Simulation summary

* PbGe2O6 [P-31m]: Slack's formula on r2SCAN's elastic constants κ_L (Slack, 300 K) 15.0 W m-1 K-1
* zinc-blende BeS [F-43m]: Slack's formula on r2SCAN's elastic constants κ_L (Slack, 300 K) 76.4 W m-1 K-1
* In2Se2S [P6_1]: Slack's formula on r2SCAN's elastic constants κ_L (Slack, 300 K) 0.62 W m-1 K-1
* CaNb2O4 [Pbcm]: Slack's formula on r2SCAN's elastic constants κ_L (Slack, 300 K) 7.1 W m-1 K-1
* MgZn2Se3 [Cc]: Slack's formula on r2SCAN's elastic constants κ_L (Slack, 300 K) 1.9 W m-1 K-1; vs measured: MgZn2Se3 (alloy, P63mc): thermal conductivity = 2.287 W/(m K) (295 K, photopyroelectric calorimetry)
* zinc-blende ZnS [F-43m]: Slack's formula on r2SCAN's elastic constants κ_L (Slack, 300 K) 12.7 W m-1 K-1; vs measured: thermal conductivity = 27 W/(m K) (cubic, 300 K)
* YCuTe2 [P2/m]: Slack's formula on r2SCAN's elastic constants κ_L (Slack, 300 K) 2.3 W m-1 K-1
* Li4CrSbO6 [C2]: Slack's formula on r2SCAN+U's elastic constants κ_L (Slack, 300 K) 12.33 W m-1 K-1
* YInS3 [Pnma]: Slack's formula on r2SCAN's elastic constants κ_L (Slack, 300 K) 3.0 W m-1 K-1
* ZnBe2Te3 [Cc]: Slack's formula on r2SCAN's elastic constants κ_L (Slack, 300 K) 5.64 W m-1 K-1
* ZnMnF6 [R-3]: Slack's formula on r2SCAN+U's elastic constants κ_L (Slack, 300 K) 9.65 W m-1 K-1
* chalcopyrite MgGeAs2: Slack's formula on r2SCAN's elastic constants κ_L (Slack, 300 K) 4.4 W m-1 K-1
* ZrGeO4 [I4_1/a]: Slack's formula on r2SCAN's elastic constants κ_L (Slack, 300 K) 10.71 W m-1 K-1
* MgO [Fm-3m]: Slack's formula on r2SCAN+U+rVV10's elastic constants κ_L (Slack, 300 K) 178.4 W m-1 K-1; vs measured: thermal conductivity = 60 W/(m K) (295 K)
* SrCa2Y6O12 [P-6]: Slack's formula on r2SCAN's elastic constants κ_L (Slack, 300 K) 7.0 W m-1 K-1
* PdV2O6 [P-1]: Slack's formula on r2SCAN+U's elastic constants κ_L (Slack, 300 K) 5.9 W m-1 K-1
* In4Sb3P [P-43m]: Slack's formula on r2SCAN+rVV10's elastic constants κ_L (Slack, 300 K) 3.0 W m-1 K-1
* MgCN2 [R-3m]: Slack's formula on r2SCAN's elastic constants κ_L (Slack, 300 K) 2.5 W m-1 K-1
* Na4CuO3 [Cc]: Slack's formula on r2SCAN+U's elastic constants κ_L (Slack, 300 K) 0.854 W m-1 K-1
* MgTeO4 [P2_1/c]: Slack's formula on r2SCAN's elastic constants κ_L (Slack, 300 K) 19.1 W m-1 K-1
* Tl2TiO3 [Pnma]: Slack's formula on r2SCAN+U's elastic constants κ_L (Slack, 300 K) 0.7 W m-1 K-1
* Li2PdO3 [C2/m]: Slack's formula on r2SCAN's elastic constants κ_L (Slack, 300 K) 8.9 W m-1 K-1
* MgZnS2 [Pna21]: Slack's formula on r2SCAN's elastic constants κ_L (Slack, 300 K) 1.9 W m-1 K-1
* ZnBeTe2 [I-42d]: Slack's formula on r2SCAN's elastic constants κ_L (Slack, 300 K) 6.0 W m-1 K-1